First-principles data

| compound | symmetry | case | functional | remark | result | experimental value |
|---|---|---|---|---|---|---|
| CuGaP4Si2 | Pc, monoclinic | - | r2SCAN | - | cell volume per atom 18.4 A^3/atom | - |
| ζ-O5V2(201) | - | on: anion | r2SCAN | - | ΔE_H* (anion site) -1.01 eV | - |
| FeIn2CrO6 | R3 | - | HSE06 | - | net magnetization 0.20 Bohr magnetons per atom | - |
| O3Y2 | R-3c, rhombohedral | - | r2SCAN | - | G 67 GPa; E 174 GPa | O3Y2 (Ia-3): shear modulus 67 GPa, Young's modulus 170 GPa (ceramic) |
| BiKNa11Nb3O16 | C2, monoclinic | - | r2SCAN | - | cell volume per atom 12.8 A^3/atom | - |
| La2NiPtO6 | P21/c | - | HSE06 | - | calculated smallest direct gap 3.63 eV; density 8.41 g cm⁻³; E_compound − E_competing phases -47 meV per atom | - |
| GaO | Aea2, orthorhombic | - | r2SCAN | - | density 4.90 g cm⁻³; E_compound − E_competing phases 8 meV per atom; E_coh 4.60 eV/atom | - |
| Ca7Ga16PtS16Se16 | P2, monoclinic | - | r2SCANh | - | E_form -1.17 eV/atom | - |
| BeO4SiZn | R-3, rhombohedral | - | HSE06 | - | calculated smallest direct gap 5.98 eV | - |
| BaCa2O3(10-10) | P-3m1, trigonal | - | r2SCAN | - | specific surface energy 0.73 J/m2 | - |
| F6KV | R-3, rhombohedral | - | r2SCAN | - | net magnetization 0.00 Bohr magnetons per atom | - |
| Ca8H16O15Te | Cm, monoclinic | - | r2SCAN+rVV10 | - | cell volume per atom 12.3 A^3/atom | - |
| Ba3O12SrTi4(310) | I4mm, tetragonal | - | r2SCAN+rVV10 | a learned potential puts a cut that couldn't be used 0.13 J/m² lower | electron affinity (semilocal DFT) 3.59 eV; IE (semilocal DFT) 5.83 eV | - |
| LuRh(221) | Pm-3m, cubic | - | r2SCAN | - | specific surface energy 1.78 J/m2 | - |
| delafossite CuAlO2 | R-3m | - | r2SCAN | - | clamped-ion permittivity ε_∞ computed with the r2SCAN functional 5.27 | electronic permittivity 5.1 (single crystal, in the basal plane, fit to refractive-index dispersion from interference fringes) |
| CuN12Na11O12Si12 | P1, triclinic | - | r2SCAN+rVV10 | - | density 3.08 g cm⁻³; E_compound − E_competing phases 35 meV per atom; E_coh 5.36 eV/atom | - |